Q: What does MACE-MPA-0 (machine-learned potential) give for zinc blende scandium nitride?
A: The VRH shear modulus G is 40.68 GPa, the Young's modulus (Voigt–Reuss–Hill average) is 111.4 GPa, the energy difference ΔE vs. the rock salt (B1) structure is 299.2 meV/atom, the νH is 0.369, the longitudinal sound speed in the polycrystalline material is 7.680 km/s and the transverse elastic wave velocity in the polycrystal is 3.498 km/s.

Q: What does SevenNet-0 (machine-learned potential) give for cubic Laves phase MgZn2?
A: The VRH shear modulus G is 10.58 GPa, the Young's modulus (Voigt–Reuss–Hill average) is 29.84 GPa, the elastic stiffness coefficient c11 is 65.97 GPa, the elastic stiffness coefficient c12 is 50.28 GPa, the elastic stiffness coefficient c44 is 12.92 GPa and the νH is 0.410.
Experimentally, MgZn2 (P63/mmc) has a shear modulus of 32.6 GPa (single crystal, Hill average of measured single-crystal elastic constants) and a Poisson's ratio of 0.27 (single crystal, from measured single-crystal elastic constants). Experimentally, MgZn2 (hexagonal Laves, P63/mmc) has a Young's modulus of 68.65 GPa (polycrystal).